Q: What does PBEsol give for CoFe3PdNi3 (Imm2)?
A: The magnetic moment is 1.52 μ_B/atom.

Task: estimate the rev-vdW-DF2 result for MnGeTe₃ (R3̄, rhombohedral) (FM spin arrangement).
Answer: magnetic moment 0.66 μ_B/atom

Q: What does PBEsol give for TiVO₄ (I4̄m2, tetragonal) (keeping the TiNbO₄ lattice)?
A: The magnetic moment is 0.17 μ_B/atom.

Q: What does LDA+U give for AuCuFe₂O₄ (P6̄m2, hexagonal)?
A: The magnetic moment is 1.25 μ_B/atom.

Task: estimate the r2SCAN+D3(BJ) result for VZr₂Pt₂S₁₀ (P3̄m1, trigonal).
Answer: magnetic moment 0.07 μ_B/atom

Q: What does TASK give for BiCrF₆ (R3̄, rhombohedral)?
A: The magnetic moment is 0.38 μ_B/atom.

Task: estimate the r2SCAN result for Nb₂CrFe₃ (P6₃/mmc, hexagonal) (remark: doubtful).
Answer: magnetic moment 0.94 μ_B/atom

Q: What does PBEsol give for Mn₄WIn₃ (P4/mmm, tetragonal) (keeping the Ti₄WIn₃ lattice)?
A: The magnetic moment is 1.37 μ_B/atom.

Q: What does AM05+SOC give for Mo₂CrRhN (P4/mmm, tetragonal)?
A: The magnetic moment is 0.12 μ_B/atom.

In the lab, unstrained H4FeO2Cl2 (C2/m) shows a saturation moment per atom of 0.4722 μB (in a saturating field, 4 K, static-field magnetization).
Task: estimate the vdW-DF-cx result for rokühnite (H₄FeO₂Cl₂) (+1.5% [001] uniaxial strain).
Answer: magnetic moment 0.44 μ_B/atom

Q: What does MGGAC give for VFePd₄ (Cmmm, orthorhombic)?
A: The magnetic moment is 0.26 μ_B/atom.

Task: estimate the PBEsol result for ZrPt₅Co₂ (I4/mmm, tetragonal) ((001)-layered antiferromagnetic order).
Answer: magnetic moment 0.00 μ_B/atom